Computed values

- Ba4N2HBr (R-3m), neutral Ba vacancy (6-fold site), 32-atom cell, from the pure elements: r2SCAN meta-GGA formation enthalpy 3.84 eV
- monoclinic ordered In$_{0.25}$Al$_{0.75}$N (No. 6), neutral missing N atom (v$_\text{N}$) (site 4 of 8), cell size N$_{atoms}$ = 32: HSE06 hybrid DFT theoretical largest spacing between adjacent energy levels near the Fermi level 2.273 eV, theoretical energy of the lowest unoccupied state relative to the highest occupied state 0.478 eV, total spin moment per cell 1 μ_B, largest local spin magnetic moment μ$_{spin}$ 0.052 μ_B
- InAlGa2P3Sb (Pm): PET-OMAD-S (machine-learned potential) G$_{VRH}$ 32.50 GPa, VRH-averaged elastic modulus E 83.72 GPa, maximum zone-centre vibrational frequency of the computational cell 420.9 cm⁻¹, alloy formation enthalpy from the R3m parent compounds InAl$_3$P$_3$Sb and InGa$_3$P$_3$Sb 6.076 meV per atom, polycrystalline Poisson's ratio ν (Hill average) 0.288, hardness (Vickers, empirical estimate) 4.907 GPa
- TiAgCuGa (F-43m): PET-OMAD-S (machine-learned potential) volume per atom 14.6 Å3/atom
- trigonal Ni$_2$In$_3$ (No. 164): r2SCAN meta-GGA formation energy -0.22 eV/atom; vs experimental value: formation enthalpy -104 kJ/mol (at 298 K)
- TiNbO$_4$, (110)-oriented slab, ~7 Å slab cut parallel to the {100} planes of the tetragonal parent structure: PBEsol+DMFT theoretical bandgap energy 0.00 eV
- Mg$_2$BN$_2$Br, (010)-oriented slab, approx. thickness 10 Å, Ga instead of the outermost B: WC theoretical bandgap energy 2.01 eV
- orthorhombic Cu$_3$NbS$_2$Te$_2$ (No. 35), substitutional Bi on the Te site (Bi$_\text{Te}$), on 1 of 8 sublattice sites: r2SCAN+D3(BJ) substitution energy 1.84 eV
- rhombohedral MgCd$_5$ZnTe$_7$ (No. 160), neutral missing Te atom (v$_\text{Te}$) (site 7 of 7), relative to the pure elements, supercell of 42 atoms: r2SCAN meta-GGA formation enthalpy 2.89 eV
- tetragonal CaLa$_2$Pt$_2$(100) slab (No. 127), 4.0 Å thin film: HSE06 hybrid DFT mean density of states in a window of roughly ±0.2 eV centred on E$_F$ 0.768 states/eV per atom
- tetragonal Co$_3$CuAl$_4$(110) slab (No. 123), 8.0 Å thin film: DFT (PBEsol) mean density of states in a window of roughly ±0.2 eV centred on E$_F$ 0.635 states/eV per atom
- hexagonal La$_3$Pd$_2$CuAl$_3$(10$\bar{1}$0) slab (No. 189), 6.3 Å thin film: HSE06 hybrid DFT (remark: doubtful: it includes the strain energy of another functional's geometry) surface energy σ 1.11 J/m^2
- monoclinic Ba$_3$Sr$_3$Ir$_3$AlGa$_2$ (No. 8): DFT (PBEsol) mean density of states in a window of roughly ±0.4 eV centred on E$_F$ 0.837 states/eV per atom, G$_{VRH}$ 6.67 GPa, VRH-averaged elastic modulus E 18.31 GPa, maximum zone-centre vibrational frequency of the computational cell 319.3 cm⁻¹, alloy formation enthalpy from the R3m parent compounds BaSrIrGa and BaSrIrAl -1.139 meV per atom, polycrystalline Poisson's ratio ν (Hill average) 0.372
- monoclinic ordered In$_{0.25}$Ga$_{0.5}$Al$_{0.25}$As (No. 12), neutral Al on the Ga site (Al$_\text{Ga}$), cell size N$_{atoms}$ = 32: HSE06 hybrid DFT mean density of states in a window of roughly ±0.4 eV centred on E$_F$ 0.289 states/eV per atom
- Mg3Zn2In (P4/mmm), (110) surface, 6.9 Å film: HSE06 hybrid DFT (remark: doubtful: it includes the strain energy of another functional's geometry) surface energy σ 0.70 J/m^2
- orthorhombic ordered In$_{0.5}$Al$_{0.5}$Se$_{0.5}$S$_{0.5}$ (No. 62): LAK (remark: doubtful: it includes the strain energy of another functional's geometry) formation energy -0.86 eV/atom
- tetragonal Ba$_2$SnBi$_2$(100) slab (No. 127), 8.4 Å thin film: DFT-LDA (remark: doubtful: it includes the strain energy of another functional's geometry) surface energy σ 0.57 J/m^2
- cubic niobium monoxide (No. 221), substitutional Mn on the Nb site (Mn$_\text{Nb}$), on 1 of 12 sublattice sites: HISS total spin moment per cell 3.523 μ_B, largest local spin magnetic moment μ$_{spin}$ 4.072 μ_B
- MgZnIn, (11$\bar{2}$0)-oriented slab, ~9 Å thick: WC (remark: doubtful) mean density of states in a window of roughly ±0.2 eV centred on E$_F$ 0.483 states/eV per atom
- trigonal Sn$_2$PtS$_3$Se$_3$ (No. 156), substitutional Ge on the Sn site (Ge$_\text{Sn}$) (site 2 of 2), on 1 of 8 sublattice sites: optPBE-vdW substitution energy 0.75 eV
- orthorhombic La$_3$Ni$_3$Ge$_2$(110) slab (No. 63), 7.8 Å thin film: HISS vacuum work function 2.90 eV
- triclinic Hf$_2$Zr$_2$N$_3$ (No. 2), substitutional S on the N site (S$_\text{N}$) (next to 2 Hf and 4 Zr), on 1 of 12 sublattice sites: OFR2 mean density of states in a window of roughly ±0.4 eV centred on E$_F$ 0.395 states/eV per atom
- tetragonal Pt$_5$Zn$_4$Ga (No. 123): DFT (PBEsol) formation energy -0.57 eV/atom
- chalcopyrite silver thiogallate (No. 122): WC theoretical largest spacing between adjacent energy levels near the Fermi level 0.947 eV, theoretical energy of the lowest unoccupied state relative to the highest occupied state 0.947 eV; vs experimental value: band gap 2.62 eV (298 K)
- TiBrCl (Cm): rev-vdW-DF2 (remark: doubtful: it relaxed to a cell whose proportions differ from the given one's by over 8%) formation energy -1.57 eV/atom
- tetragonal Au$_4$Si(110) slab (No. 121), 15.9 Å thin film: r2SCAN meta-GGA vacuum work function 4.47 eV
- monoclinic PtPd$_5$(010) slab (No. 12), 8.2 Å thin film: HSE06 hybrid DFT vacuum work function 4.76 eV
- monoclinic ordered Cu$_2$CoSi$_{0.5}$Ge$_{0.5}$O$_5$ (No. 8): PET-OMat-S (machine-learned potential) volume per atom 12.0 Å3/atom
- tetragonal ZrPtIn$_5$ (No. 123), substitutional Pb on the In site (Pb$_\text{In}$) (11-fold site), on 1 of 20 sublattice sites: r2SCAN meta-GGA substitution energy 0.89 eV
- rhombohedral Sc$_2$ZnAl$_3$ (No. 166), substitutional Nb on the Sc site (Nb$_\text{Sc}$), on 1 of 8 sublattice sites: r2SCAN meta-GGA lattice parameter a 5.310 Å, length of lattice vector c 12.71 Å, average distance from the dopant site to its 16 nearest neighbors 3.087 Å, ΔV/V (per-atom volumes) -1.827 %
- In4Ga3Sb7 (I-4m2): r2SCAN meta-GGA lattice parameter a 4.507 Å, length of lattice vector c 44.69 Å
- trigonal ZrNi$_3$Zn$_2$ (No. 164): r2SCAN meta-GGA volume per atom 13.1 Å3/atom